Crystal  Symmetry  System  observed  Method  Remark  Net magnetic moment [μB per atom]
monoclinic NiAlF₅  C2/m  -0.8% biaxial strain in the (001) plane  -  PBEsol  -  0.00
monoclinic sodium manganese dioxide  P2/c  -2.4% biaxial strain in the (010) plane  -  PBEsol  -  0.00
orthorhombic VNbO₄  Cmmm  on the lattice of TaNbO4  -  PBEsol  -  0.29
tetragonal Hf₃VO₈  P4̄m2  at 6 GPa  -  LAK  -  0.08
K3Mn2Cl7  I4/mmm  -  -  PBEsol+U  -  0.83
tetragonal VHfCN  P4/mmm  -  -  MS2  doubtful  0.02
rhombohedral Co₂PtCu₄  R3m  -  -  PBEsol  -  0.50
DyTaO4  P2/c  -3% uniaxial strain along [010]  -  PBEsol  not the ground state  0.83
hübnerite (manganese tungstate)  -  +4.5% biaxial strain in the (100) plane, other dimensions held  -  PBE  -  0.83
orthorhombic MgNi₂O₄  Fddd  -  -  SCAN  not the ground state  0.00
SrNiGeO4  Pnma  -  -  PBE+U  -  0.00
orthorhombic CdFeNb₂O₇  Ima2  -  -  PBE+U  -  0.00
tetragonal Sr₂ZrVO₆  P4/mmm  +4.5% biaxial strain in the (001) plane, other dimensions held  -  PBEsol  -  0.10
fcc cobalt  -  -  saturation moment per atom 1.7 μB (close-packed cubic)  LDA (VWN)  -  1.61
tetragonal ordered CrSe₀.₂₅Te₀.₇₅  P4mm  -  -  LAK  not the ground state  0.14
spinel manganese gallate  -  -  -  HSEsol  -  0.00
orthorhombic MnIr₂NiAl₄  Cmmm  -  -  PBEsol  -  0.13
tetragonal Mn₂FeZnC  P4/mmm  +0.8% uniaxial strain along [001]  -  PBE  -  1.21
monoclinic CoPt₃Ni₂  C2/m  -  -  PBEsol  -  0.69
MgV4O8  F-43m  -  -  PBE  -  0.45
trigonal MoReSe₃Te  P3m1  at 6 GPa  -  r2SCAN  -  0.15
orthorhombic ZnNi₂O₄  Imma  -0.75% uniaxial strain along [100]  -  PBE  -  0.01
hexagonal GdCo₃B₂  P6/mmm  -1.5% uniaxial strain along [0001]  unstrained GdCo3B2 (P6/mmm): saturation moment per atom 1.07 μB  r2SCAN  -  1.33
tetragonal CdMnSe₂  I4₁/amd  -  -  r²SCAN+rVV10  -  0.00
cubic Ni₂Zn₃Ge  Fd3̄m  -  -  PBE  -  0.00
L10 CoNi  P4/mmm  at 15 GPa  CoNi (alloy, Fm-3m) at ambient pressure: saturation moment per atom 1.235 μB (magnetic induction)  vdW-DF-cx  -  1.11
calcite-type iron carbonate  -  +3% uniaxial strain along [1-100], other dimensions held  -  r2SCAN  -  0.80
triclinic SrMn₂Ge₂O₈  P1  -  -  PBE+U  -  0.61
tetragonal Co₂CuAl  P4/mmm  -  -  revPBE  -  0.34
tetragonal copper(II) fluoride  P4₂/mnm  -1.2% biaxial strain in the (001) plane  -  PBEsol  -  0.33
rhombohedral lanthanum ferrite  R3m  -  LaFeO3 (orthorhombic perovskite, Pnma): saturation moment per atom 0.0088 μB (single crystal, in a saturating field, weak ferromagnetic moment of canted antiferromagnet, bulk)  vdW-DF-C09  -  0.00
spinel magnesium thiochromite  -  at 5 GPa  -  AM05  -  0.86